ordered Al0.5Ga0.5N (#123)
functional: DFT (PBEsol)
formation energy from the elements: -0.73 eV per atom

ReTe2 (#205)
functional: DFT (PBEsol)
N(E) within ~0.4 eV of EF: 1.019 states/eV per atom

CuBiO2 (#166)
functional: DFT (PBEsol)
remark: doubtful
N(E) within ~0.2 eV of EF: 0.142 states/eV per atom

ordered HgSe0.2Te0.8 (#160)
functional: PET-OMAD-S (machine-learned potential)
remark: without LO-TO splitting
highest optical phonon frequency at Γ: 160 cm^-1

CaHgOS (#186)
functional: DFT-LDA
remark: without LO-TO splitting
highest optical phonon frequency at Γ: 527 cm^-1

ordered ZnS0.5Se0.25Te0.25 (#156)
functional: r2SCAN meta-GGA
mean atomic volume: 22.5 Å3/atom

KMnSbO4 (#148)
functional: PBE+U
mean atomic volume: 18.4 Å3/atom

Ba2AuSbS4 (#47), at 1.5 GPa
functional: DFT (PBEsol)
remark: doubtful
N(E) within ~0.2 eV of EF: 0.316 states/eV per atom

MgSnN2 (#160), +2% biaxial strain in the (11-20) plane
functional: DFT-LDA
lowest optical phonon frequency at Γ (imaginary shown as negative): 115.0 cm^-1

M'-type YTaO4, -0.8% biaxial strain in the (001) plane
functional: DFT (PBE)
calculated lowest direct band-gap energy E_dir: 4.394 eV
measured: unstrained YTaO4 (C2/c): band gap = 5.0 eV (transmittance)

Ba3Ti2SnO9 (#38)
functional: LAK
remark: doubtful
hole effective mass mh* harmonically averaged over directions: 1.361 mₑ

ordered Ba0.5Sr0.5ZrO3 (#123), +2.4% uniaxial strain along [001]
functional: r2SCAN meta-GGA
lattice parameter along the a axis: 5.883 Å
cell length c: 4.277 Å
mass density: 5.646 g/cc
average nearest-neighbor distance: 2.264 Å
shortest Zr–neighbor distance in the first coordination shell: 2.080 Å
maximum first-shell bond length around zirconium: 2.139 Å

TaPtSe2Te2 (P2/m)
functional: LDA (VWN)
remark: doubtful: the average over energy may be far from the value at the Fermi level itself, and can even change the other way
N(E) within ~0.2 eV of EF: 0.613 states/eV per atom

NaMn2InTe4 (#121)
functional: rSCAN
calculated energy band gap: 1.64 eV

CoSb (#194), on the lattice of CoAs
functional: DFT-LDA
magnetization M: 0.00 μB per atom

zincblende ZnTe
functional: HSE06 hybrid DFT
calculated lowest direct band-gap energy E_dir: 1.973 eV
measured: band gap = 2.26 eV (cubic, 300 K)

ordered Mg0.5Cd0.5S0.625Se0.375 (#160)
functional: PET-OMat-S (machine-learned potential)
isotropic shear modulus μ (Hill approximation): 16.79 GPa
Hill-averaged Young's modulus: 45.30 GPa
elastic stiffness coefficient c11: 74.51 GPa
elastic stiffness coefficient c12: 41.83 GPa
elastic stiffness coefficient c13: 33.94 GPa
elastic stiffness coefficient c33: 81.16 GPa

face-centered cubic Au, -1.5% biaxial strain in the (001) plane
functional: DFT (PBEsol)
N(E) within ~0.2 eV of EF: 0.284 states/eV per atom
mean magnitude of the group velocity on the Fermi surface: 13.41 10⁵ m/s
ΔE vs. the undeformed cell: 1.582 meV atom⁻¹
average in-plane normal stress (+ tensile, − compressive): -1.103 GPa

ordered In0.5Ga0.5Se (#160)
functional: GW (G0W0 from PBE)
calculated energy band gap: 1.11 eV

Sn2PtS4Se2, free-standing 2D crystal, +1.6% biaxial strain in its plane
functional: PET-MAD-S 1.6 (machine-learned potential)
remark: without LO-TO splitting
highest optical phonon frequency at Γ: 310 cm^-1

HfSi7C8 (#156)
functional: SevenNet-l3i5 (machine-learned potential)
isotropic shear modulus μ (Hill approximation): 84.15 GPa
Hill-averaged Young's modulus: 220.3 GPa
elastic stiffness coefficient c11: 350.9 GPa
elastic stiffness coefficient c12: 124.0 GPa
elastic stiffness coefficient c13: 91.16 GPa
elastic stiffness coefficient c33: 414.7 GPa

CoIr (#164)
functional: DFT (PBEsol)
N(E) within ~0.2 eV of EF: 0.985 states/eV per atom
mean magnitude of the group velocity on the Fermi surface: 3.827 10⁵ m/s
degree of spin polarisation around EF: 0.94 %
largest single-site spin moment (m_max): 1.581 Bohr magnetons
isotropically averaged Drude plasma energy: 6.330 eV
bare in-plane plasma frequency ωp,ab: 6.608 eV

PbCdBr4 (P2/m)
functional: rev-vdW-DF2
calculated energy band gap: 2.57 eV

SrCaAsBr (P4/mmm)
functional: HSE06 hybrid DFT
calculated energy band gap: 0.41 eV

BiCrTiO5 (C2/m)
functional: r2SCAN meta-GGA
magnetization M: 0.00 μB per atom

SbScS3 (#161), at 0.5 GPa
functional: DFT (PBEsol)
lattice parameter along the a axis: 6.704 Å
cell length c: 17.46 Å
mass density: 3.855 g/cc
average nearest-neighbor distance: 2.546 Å
average of the 6 shortest interatomic distances from the Sc site: 2.560 Å

Ga3AsSb2 (#156), +1% biaxial strain in the (0001) plane
functional: DFT-LDA
remark: doubtful
N(E) within ~0.2 eV of EF: 0.035 states/eV per atom

CdZn2O3 (#8), +1.2% biaxial strain in the (001) plane
functional: DFT (PBEsol)
lattice parameter along the a axis: 17.56 Å
b-axis length: 3.354 Å
cell length c: 5.785 Å
mass density: 6.024 g/cc
average nearest-neighbor distance: 2.007 Å
shortest O–neighbor distance in the first coordination shell: 1.938 Å

ordered Ge0.5Si0.5C (#187), +1.5% biaxial strain in the (0001) plane, other dimensions held
functional: DFT-LDA
ΔE vs. the undeformed cell: 13.32 meV atom⁻¹
average in-plane normal stress (+ tensile, − compressive): 9.670 GPa

LiCuI2 (#31)
functional: DFT (PBEsol)
mass density: 4.693 g/cc
average nearest-neighbor distance: 2.617 Å
lattice parameter along the a axis: 4.283 Å
b-axis length: 7.608 Å
cell length c: 7.042 Å
average of the 4 shortest interatomic distances from the I site: 2.654 Å

ordered Zr0.5Ti0.5O2 (#7), +1.5% uniaxial strain along [100]
functional: PET-MAD-S 1.6+D3(BJ) (machine-learned potential)
mean atomic volume: 10.9 Å3/atom

YVO3 (Imma), +2% uniaxial strain along [010], other dimensions held
functional: DFT (PBE)
N(E) within ~0.2 eV of EF: 0.530 states/eV per atom
degree of spin polarisation around EF: 99.99 %
largest single-site spin moment (m_max): 1.783 Bohr magnetons
measured: YVO3 (Pnma): ordered moment = 1.72 μB (for V, at 10 K, by neutron diffraction, on a single crystal)